DFT results

Experimentally, unstrained InAs (F-43m) has a volume of 27.79 Å³/atom (diffraction). We ran PBEsol+D3 on ZB indium arsenide (-4.5% (001) biaxial strain) and found that its volume per atom is 26.8 A^3/atom.
We ran DFT-PBEsol on CoPtAsI (space group P3m1) and found that its volume per atom is 18.4 A^3/atom.
We ran DFT-PBE on NiSi (nickel monosilicide) (space group Pnma) (in the TiSi lattice) and found that its density of states within about 0.4 eV of the Fermi energy is 0.603 states/eV per atom.
We ran DFT-PBEsol on ordered CsCl0.6Br0.4 (space group Cmmm) (+1% [010] uniaxial strain) and found that its lattice parameter a is 5.853 Å, its lattice parameter b is 29.56 Å, its lattice parameter c is 4.141 Å, its theoretical density is 4.315 g/cm3, its mean NN distance is 3.564 Å and its shortest Cl nearest-neighbour distance is 3.532 Å.